DFT (r2SCAN) run on BiNi2SbO8 (Imm2, #44) finished: lattice constant a = 6.560 Å, lattice constant b = 6.666 Å, lattice constant c = 6.073 Å, density = 7.205 g/cm³, mean distance to the nearest neighbour = 1.931 Å
DFT (r2SCAN) run on TaV2MoO6 (R3) finished: lattice constant a = 4.980 Å, lattice constant c = 14.95 Å, density = 7.367 g/cm³, mean distance to the nearest neighbour = 2.014 Å, shortest distance from Ta to its first shell of neighbours = 2.034 Å, longest distance from Ta to its first shell of neighbours = 2.110 Å
DFT (PBEsol) run on Lu2S2Te (P-3m1, #164) finished: lattice constant a = 4.332 Å, lattice constant c = 7.495 Å, density = 7.383 g/cm³, mean distance to the nearest neighbour = 2.729 Å
DFT (r2SCAN) run on marcasite FeS2 finished: lattice constant a = 4.428 Å, lattice constant b = 5.401 Å, lattice constant c = 3.380 Å, density = 4.929 g/cm³, mean distance to the nearest neighbour = 2.213 Å; vs observed: a = 4.447, b = 5.429, c = 3.385 Å (marcasite, single crystal, 160 K, Pnnm setting, single-crystal X-ray diffraction, on the paper's own axes), density 4.92 g/cm³ (marcasite, specific gravity)
DFT (r2SCAN) run on Ti3C2N (Immm, #71) finished: lattice constant a = 3.040 Å, lattice constant b = 4.294 Å, lattice constant c = 9.133 Å, density = 5.059 g/cm³, mean distance to the nearest neighbour = 2.144 Å
DFT (r2SCAN) run on Zr8In4Cd3Ga (I4/mmm), -1.5% uniaxial strain along [001] finished: lattice constant a = 6.318 Å, lattice constant c = 17.02 Å, density = 7.803 g/cm³, mean distance to the nearest neighbour = 3.056 Å, shortest distance from In to its first shell of neighbours = 3.115 Å, longest distance from In to its first shell of neighbours = 3.159 Å
r²SCAN+D3(BJ) run on BiCu (Pmma, #51), +2% (001) biaxial strain finished: lattice constant a = 5.215 Å, lattice constant b = 4.291 Å, lattice constant c = 7.845 Å, density = 10.31 g/cm³, mean distance to the nearest neighbour = 2.657 Å, shortest distance from Cu to its first shell of neighbours = 2.591 Å; vs observed: BiCu (orthorhombic, Co2InTb type, Pmma): a = 5.189, b = 4.231, c = 7.867 Å (100 K, Pmma setting, synchrotron powder XRD, on the paper's own axes)
DFT (PBEsol) run on TiMnF6 (Fm-3m, #225) finished: lattice constant a = 7.904 Å, density = 2.917 g/cm³, mean distance to the nearest neighbour = 1.901 Å; vs observed: TiMnF6 (VF3 type, R-3c): density 3.09 g/cm³ (powder, X-ray density)
DFT (r2SCAN) run on Sc10Bi5Sb3Te2 (Amm2) finished: lattice constant a = 5.951 Å, lattice constant b = 5.952 Å, lattice constant c = 29.76 Å, density = 6.662 g/cm³, mean distance to the nearest neighbour = 2.952 Å
HSE06+D3 run on Sn3CdO4 (I4mm, #107), at 4 gigapascals finished: lattice constant a = 5.295 Å, lattice constant c = 8.844 Å, density = 7.132 g/cm³, mean distance to the nearest neighbour = 2.164 Å, shortest distance from Cd to its first shell of neighbours = 2.257 Å, longest distance from Cd to its first shell of neighbours = 2.257 Å
r²SCAN+D3(BJ) run on SbGaSe2Te (R3m, #160) finished: lattice constant a = 3.943 Å, lattice constant c = 57.64 Å, density = 6.124 g/cm³, mean distance to the nearest neighbour = 2.764 Å, shortest distance from Te to its first shell of neighbours = 2.670 Å, longest distance from Te to its first shell of neighbours = 2.922 Å
DFT (r2SCAN) run on Zn2Cd3Te5 (Cm, #8), -0.8% (100) biaxial strain finished: lattice constant a = 14.99 Å, lattice constant b = 4.459 Å, lattice constant c = 10.96 Å, density = 5.718 g/cm³, mean distance to the nearest neighbour = 2.698 Å, shortest distance from Zn to its first shell of neighbours = 2.637 Å
DFT (PBEsol) run on ZnMn8Nb3 (P3m1, #156) finished: lattice constant a = 4.705 Å, lattice constant c = 7.759 Å, density = 8.748 g/cm³, mean distance to the nearest neighbour = 2.440 Å
DFT (r2SCAN) run on In5PAs4 (I4/mmm, #139) finished: lattice constant a = 3.988 Å, lattice constant c = 28.32 Å, density = 6.672 g/cm³, mean distance to the nearest neighbour = 2.797 Å
DFT (r2SCAN) run on AlRuCrHf (F-43m, #216) finished: lattice constant a = 6.278 Å, density = 9.624 g/cm³, mean distance to the nearest neighbour = 2.718 Å, shortest distance from Ru to its first shell of neighbours = 2.718 Å, longest distance from Ru to its first shell of neighbours = 2.718 Å
DFT (PBEsol) run on Pu5Si3 (I4/mcm) finished: lattice constant a = 11.33 Å, density = 12.85 g/cm³, mean distance to the nearest neighbour = 2.852 Å; vs observed: a = 11.409, c = 5.448 Å (diffraction), density 11.982 g/cm³ (X-ray)